PET-MAD-S 1.6 (machine-learned potential) predicts that a (1 1 0)-oriented surface of PdCu2Al (space group F-43m, no. 216) (slab thickness = 4.2 Å) has a surface energy of 1.57 J/m². DFT (PBEsol) predicts that Sc substituting for Ca in Ca2NbNi3As4 (space group C222) (1 in 6) has a substitution energy of 0.31 eV. r2SCAN meta-GGA gives the (11-20) surface of BaMg2Zn2Ge2 (space group R-3m) (4.5 Å film) a surface energy of 0.57 J/m². r2SCAN meta-GGA gives a neutral vacancy on the zinc sublattice (site 1 of 6) in MgZn6O7 (space group R3m, no. 160) (supercell of 42 atoms) a theoretical widest gap near the Fermi level of 1.200 eV and a theoretical gap between filled and empty levels of 0.000 eV. HSE06 hybrid DFT predicts that indium substituting for tin in Zr5SnSb2 (space group C2/c, no. 15) (site fraction 1/4) has a density of states within about 0.4 eV of the Fermi level of 0.578 states/eV per atom. r2SCAN+D3(BJ) predicts that gallium substituting for platinum (site 1 of 2) in TiPt4Se10 (space group P-3m1, no. 164) (site fraction 1/12) has a lattice constant a of 3.697 Å, a lattice constant c of 26.90 Å, a mean distance from the doped site to its 6 nearest neighbours of 2.564 Å and a change in volume per atom of -0.944 %. HSE06+D3(BJ) predicts that a neutral vacancy on the sulfur sublattice (site 3 of 3) in Ta4MoS3Se7 (space group R3m, no. 160) (vs. pure elements, 45 atoms/cell) (remark: doubtful: it includes the strain energy of another functional's geometry) has a defect formation energy of 3.46 eV. MS1 predicts that a (100) film of Ti2RuSi2 (around 9 Å in thickness, indices relative to the ordered structure's axes, outermost Ti exchanged for Hf) has a theoretical band gap of 0.00 eV. HISS+SOC gives In2GaAl2As5 (space group Imm2, no. 44) a theoretical smallest direct gap of 1.628 eV. vdW-DF-C09 predicts that SrAg2Te2 (space group P-3m1, no. 164) (remark: doubtful: it includes the strain energy of another functional's geometry) has an energy of formation of -0.71 eV per atom. DFT-LDA gives a (1 0 0)-oriented surface of InAl2As2Sb (space group I-4m2, no. 119) (slab thickness = 8.5 Å) (remark: doubtful: it includes the strain energy of another functional's geometry) a surface energy of 0.73 J/m². MS1 gives a (11-20)-oriented surface of Ti (space group R-3m, no. 166) (slab thickness = 5.8 Å) (remark: doubtful: it includes the strain energy of another functional's geometry) a surface energy of 2.01 J/m². In experiments on Ti (P63/mmc), the mean surface energy is 1.7 J/m². HSE06 hybrid DFT gives BaMnF4 (space group Cmc21) (remark: not the ground state) a lattice constant a of 4.229 Å, a lattice constant b of 15.31 Å, a lattice constant c of 6.016 Å, a density of 4.574 g/cm³, a mean distance to the nearest neighbour of 2.184 Å and a shortest distance between two atoms of 2.071 Å. In experiments on it, a = 4.237, b = 15.17, c = 6.021 Å (296 K, diffraction, on the paper's own axes) and the density is 4.634 g/cm³ (orthorhombic, single crystal, 298 K, X-ray lattice constants). r2SCAN meta-GGA gives a (0 0 1)-oriented surface of CaMg4Au2 (space group P4_2/mnm, no. 136) (slab thickness = 8.9 Å) a density of states within about 0.2 eV of the Fermi level of 0.301 states/eV per atom. DFT (PBEsol) gives PbSn3TeSe3 (space group Amm2) a mean distance from Se to its 6 nearest neighbours of 3.022 Å. r2SCAN+SOC gives a neutral V-on-W antisite in V3W (space group Fm-3m) (32-atom cell) (remark: doubtful: the average over energy may be far from the value at the Fermi level itself, and can even change the other way) a density of states within about 0.4 eV of the Fermi level of 1.350 states/eV per atom. r2SCAN meta-GGA predicts that the (001) surface of In3Te (space group Pnma) (9.7 Å film) (remark: doubtful) has a density of states within about 0.2 eV of the Fermi level of 0.391 states/eV per atom. PET-OMat-S (machine-learned potential) gives HfN (space group P63/mmc) a volume of 11.7 Å³ per atom. Measurements on HfN (Fm-3m) find a volume of 11.53 Å³/atom (diffraction). DFT (PBEsol) predicts that a (11-20)-oriented surface of SrAgP (space group P6_3/mmc, no. 194) (slab thickness = 6.5 Å) (remark: doubtful: the gap is so narrow that the bands may be crossed or inverted) has a theoretical smallest direct gap of 0.061 eV. PBEsol+DMFT gives a (11-20)-oriented surface of CsCrVCl6 (space group P312, no. 149) (slab thickness = 9.3 Å) a largest lasting moment of a d shell in the paramagnet of 3.000 μB and a largest instantaneous moment of a d shell of 3.120 μB. PBEsol+D3(BJ) predicts that neutral phosphorus on the arsenic site (site 2 of 5) in InAl7PAs7 (space group Cm, no. 8) (vs. pure elements, 32 atoms/cell) (remark: doubtful: it includes the strain energy of another functional's geometry) has a defect formation energy of -0.18 eV. DFT (PBEsol) predicts that the (11-20) surface of LaOH (space group R-3m) (4.0 Å film) has a surface energy of 0.80 J/m². r2SCAN meta-GGA predicts that Hf3ZrSi8 (space group Cm) has a density of 7.215 g/cm³, a mean distance to the nearest neighbour of 2.555 Å, a lattice constant a of 7.327 Å, a lattice constant b of 7.299 Å, a lattice constant c of 7.554 Å and a β of the conventional cell of 104.0 °. r2SCAN meta-GGA predicts that calcium substituting for magnesium in MgCN2 (space group R-3m, no. 166) (site fraction 1/16) has a substitution energy of -0.73 eV. r2SCAN meta-GGA gives a (10-10)-oriented surface of Zn2Al7 (space group P-31m, no. 162) (slab thickness = 4.2 Å) a work function of 4.37 eV. r2SCAN meta-GGA gives A15 Ta3Au (space group Pm-3n) a volume of 17.7 Å³ per atom. In the lab, Ta3Au (Pm-3n) shows a volume of 17.78 Å³/atom (diffraction). r2SCAN+SOC gives the (010) surface of Ba2HgPSb (space group P21/m) (11.7 Å film) an ionization potential of 3.69 eV. PBEsol+SOC gives a (1 0 0)-oriented surface of Hg2ZnS3 (space group Cmc2_1, no. 36) (slab thickness = 12.1 Å) an electron affinity of 4.75 eV. r2SCAN meta-GGA predicts that a (0 1 0)-oriented surface of MgCd3S3Se (space group Cm, no. 8) (slab thickness = 8.3 Å) has an electron affinity of 3.94 eV. DFT-LDA gives germanium substituting for oxygen (site 4 of 5) in monoclinic InVO4 (space group C2/m, no. 12) (site fraction 1/16) a net spin moment of the cell of 2 μB. MACE-MPA-0 (machine-learned potential) predicts that Nb3WRh4Ni8 (space group I4/mmm, no. 139) has a transverse speed of sound in a polycrystal of 3.290 km/s and an elastic Debye temperature of 462.9 K. DFT (PBEsol) predicts that iron substituting for nickel in NiB2SiO6 (space group R-3, no. 148) (site fraction 1/7) has a theoretical widest gap near the Fermi level of 1.495 eV and a theoretical gap between filled and empty levels of 0.000 eV.